First-principles data

| Formula | Space group | System | Functional | Remark | Result | measured |
|---|---|---|---|---|---|---|
| BaSr4Ca4 | #139 | - | TM | - | density of states within about 0.2 eV of the Fermi level 1.212 states/eV per atom | - |
| Co8NiAg | P3m1 | - | EAM (force field) | - | volume 11.8 Å³/atom | - |
| PrCoC2 | #9 | - | HSE | doubtful | computed band gap 0.27 eV | - |
| GeSi11 | #157 | - | LDA | doubtful: it includes the strain energy of another functional's geometry | formation energy 0.02 eV/atom | - |
| LaPd4Al3 | #12 | - | TM | - | density of states within about 0.2 eV of the Fermi level 0.526 states/eV per atom | - |
| Ba2SrTlO | #123 | - | LDA | - | volume 29.1 Å³/atom | - |
| ordered Rb0.4Na0.6Br | #12 | +1% uniaxial strain along [001] | B1WC | - | computed band gap 5.12 eV | - |
| Fe2NiSi | #123 | - | GGA-PBEsol | - | formation energy -0.37 eV/atom | - |
| C10H4F2O2Se | #62 | - | rVV10 | - | hole mass (harmonic mean over directions) 4.175 m_e; shear modulus (Hill average) 5.18 GPa; Young's modulus (Hill average) 13.90 GPa; Poisson's ratio (Hill average) 0.341 | - |
| Cs2PdO2 | #71 | on the lattice of Rb2PdO2 | MACE-MPA-0 (machine-learned potential) | - | bulk modulus 73 GPa | - |
| Mg4Rh2CoAu | #166 | - | mBEEF | - | magnetic moment 0.13 μB/atom | - |
| C2Br4 | #14 | at 2 GPa | HSE06+D3 | - | volume 24.0 Å³/atom | - |
| beta-CrPO4 | - | spins alternating (001) planes | WC | - | largest spin moment on one atom 2.305 μB | CrPO4 (β, CrVO4 type, Cmcm): ordered moment = 2.5 μB (for Cr, neutron diffraction) |
| CCl3F3Si | #12 | - | HSE06+D3 | - | lattice constant a 11.88 Å; lattice constant b 9.379 Å; lattice constant c 6.328 Å; density 1.917 g/cm³; mean distance to the nearest neighbour 1.669 Å; β of the conventional cell 92.56 ° | a = 11.644, b = 9.383, c = 6.227 Å (single crystal, single-crystal X-ray diffraction, on the paper's own axes) |
| YHfPt6 | #123 | - | SCAN | - | density of states within about 0.2 eV of the Fermi level 0.496 states/eV per atom | - |
| ordered Sc4Pt2CuZn0.5Cd0.5 | #10 | -2.4% biaxial strain in the (001) plane, other dimensions held | SevenNet-l3i5 (machine-learned potential) | - | energy relative to the unstrained cell 17.28 meV/atom; mean in-plane stress, positive in tension -6.699 GPa | - |